## CuBiO2 (P2_1/m)
PBEsol results
volume: 16 Å³ per atom

## Dy4Ge3S12 (R3c)
r2SCAN results
volume: 22 Å³ per atom

## NaTi2N3 (I4/mmm)
r2SCAN results
volume: 12 Å³ per atom

## AgBr (Cmcm)
r2SCAN+rVV10 results
volume: 24 Å³ per atom
observed: AgBr (Fm-3m): volume 24.04 Å³/atom (diffraction)